DFT results

PBE gives zinc oxide (ZnO) [F-43m, No. 216] (uniaxial strain ∥ [110]: +2.4%) an average electron effective mass of 0.11 m₀. Experimentally, unstrained ZnO (wurtzite, P63mc) has an electron mass of 0.27 m_e.

PBEsol gives TiSiC$_{2}$ [P-4m2, No. 115] (-2% equibiaxial strain in (110)) an average electron effective mass of 0.50 m₀.

r2SCAN gives sphalerite zinc telluride an average electron effective mass of 0.11 m₀. Measurements on ZnTe (F-43m) find an electron mass of 0.116 m_e (magneto-optical).

PW91 gives Pb$_{2}$SSe [P3m1, No. 156] an average electron effective mass of 0.28 m₀.

SCAN gives KCsH$_{2}$F$_{4}$ [I422, No. 97] an average electron effective mass of 0.53 m₀.

PBEsol gives zinc-blende BP [F-43m] (+2.4% biaxial strain in the (001) plane) an average electron effective mass of 0.31 m₀. Experiment gives unstrained BP (zincblende, F-43m) an electron mass of 0.67 m_e (300 K).

PBEsol predicts that ZnCa$_{2}$N$_{2}$ [I4/mmm, No. 139] (-0.8% equibiaxial strain in (001)) has an average electron effective mass of 1.22 m₀.

PBEsol gives c-boron nitride an average electron effective mass of 0.38 m₀.

LDA predicts that Li2CN2 [I4/mmm] (+3% biaxial strain in the (001) plane) has an average electron effective mass of 0.75 m₀.

GLLB-SC gives tetragonal rutile tin dioxide (12 GPa) an average electron effective mass of 0.27 m₀. Experimentally, SnO2 (P42/mnm) at ambient pressure has an electron mass of 0.3 m_e (density-of-states).

r2SCAN gives RbCs$_{3}$H$_{4}$ [Pm-3m, No. 221] an average electron effective mass of 0.50 m₀.

r2SCAN predicts that cuprite cuprous oxide (8 GPa) has an average electron effective mass of 0.94 m₀. When Cu2O (cuprite, Pn-3m) at ambient pressure is measured, the electron mass is 1 m_e (single crystal, 1.2 K, magneto-absorption up to 32 T with exciton level fit).

PBE predicts that Na$_{4}$H$_{3}$F [Pm-3m, No. 221] has an average electron effective mass of 0.46 m₀.

MS2 predicts that Zn$_{2}$MgO$_{3}$ [I4/mmm, No. 139] (uniaxial strain ∥ [001]: -2.25%) has an average electron effective mass of 0.23 m₀.

rev-vdW-DF2 predicts that wurtzite zinc sulfide [P6$_{3}$mc, No. 186] (-1% equibiaxial strain in (11-20)) has an average electron effective mass of 0.18 m₀. Measurements on unstrained ZnS (P63mc) find an electron mass of 0.28 m_e (experimental value quoted from Madelung's 1992 compilation).

PBEsol gives ScAlN2 [P4/mmm] (-1.5% uniaxial strain along [110]) an average electron effective mass of 0.19 m₀.

SCAN gives Ga$_{2}$ScYN$_{4}$ [P4mm, No. 99] (remark: doubtful) an average electron effective mass of 0.33 m₀.

GLLB-SC gives Al$_{2}$InBN$_{4}$ [P-42m, No. 111] (uniaxial strain ∥ [001]: -1%) an average electron effective mass of 0.28 m₀.

PBE gives Na$_{4}$H$_{3}$I [Pm-3m, No. 221] an average electron effective mass of 0.51 m₀.

PBEsol gives NaNO2 [Imm2] (+0.5% biaxial strain in the (010) plane) an average electron effective mass of 2.80 m₀.

SCAN predicts that GaBP$_{2}$ [P3m1, No. 156] has an average electron effective mass of 0.31 m₀.

AM05+SOC predicts that PtHfSi [F-43m, No. 216] (+1.2% equibiaxial strain in (001)) (remark: doubtful) has an average electron effective mass of 1.11 m₀.

PBEsol gives 3C-SiC [F-43m] (-1% uniaxial strain along [110]) an average electron effective mass of 0.29 m₀. As measured, unstrained SiC (zincblende, F-43m) has an electron mass of 0.31 m_e.

WC+SOC gives ceria (CeO$_{2}$) (remark: doubtful) an average electron effective mass of 3.37 m₀.